DFT results

| compound | symmetry | measured | functional | shear modulus G [GPa] | Young's modulus (Y) [GPa] |
|---|---|---|---|---|---|
| hafnon (HfSiO₄) | - | Young's modulus 297 GPa (powder, nanoindentation) | PBEsol | 108 | 280 |
| monoclinic RbCuPdSe₅ | P2₁/m | - | r2SCAN | 14 | 35 |
| rhombohedral Sb₄Te₃ | R-3m | - | r²SCAN+rVV10 | 22 | 54 |
| tetragonal CoNiGa₂ | P4/mmm | - | r2SCAN | 72 | 191 |
| rhombohedral Ba₃Cr₂Se₆ | R-3c | - | r2SCAN | 27 | 69 |
| tetragonal Fe₄RhGe | P4/mmm | - | r2SCAN | 93 | 238 |
| orthorhombic Cs₂Au₄Cd₅ | Fmmm | - | r2SCAN | 9 | 26 |
| HgSnS3 | P21/m | - | r2SCAN | 17 | 44 |
| tetragonal In₄Sb₃Se | I-42m | - | r²SCAN+rVV10 | 10 | 27 |
| monoclinic Ca₂UO₅ | C2/c | - | r2SCAN | 35 | 94 |
| triclinic Rb₂Sb₄S₇ | P-1 | - | r²SCAN+rVV10 | 7 | 18 |
| defect chalcopyrite CoGa₂S₄ | - | - | r²SCAN+rVV10 | 32 | 80 |
| LiMgPtSn | F-43m | - | r²SCAN+rVV10 | 48 | 124 |
| tetragonal Mn₃Co₄Al | P4/mmm | - | r2SCAN | 124 | 310 |
| monoclinic ordered BeTe₀.₆Se₀.₄ | C2 | - | r2SCAN | 48 | 115 |
| hexagonal Sc₅Ru₃ | P6₃/mcm | - | r2SCAN | 39 | 104 |
| rhombohedral Bi2Te3 | R-3m | shear modulus 18 GPa (polycrystal, 300 K, resonant ultrasound), Young's modulus 32 GPa | r²SCAN+D4 | 17 | 42 |
| monoclinic NiV₂O₆ | P2₁/c | - | r²SCAN+U | 58 | 152 |
| orthorhombic LuPdP | Pnma | - | r²SCAN+rVV10 | 74 | 188 |
| tetragonal Ba₄Zr₃O₁₀ | I4/mmm | - | r2SCAN | 77 | 195 |
| hexagonal Ti₂In₂N | P6₃/mmc | - | r2SCAN | 59 | 151 |
| cubic Gd₂Zr₂O₇ | Fd-3m | shear modulus 92 GPa (ultrasonic pulse-echo), Young's modulus 236 GPa (ultrasonic pulse-echo) | r2SCAN | 95 | 242 |
| hexagonal CaGe₂ | P6₃mc | - | r2SCAN | 39 | 96 |
| tetragonal PbPd₂O₄ | I4₁/a | - | PBEsol | 51 | 134 |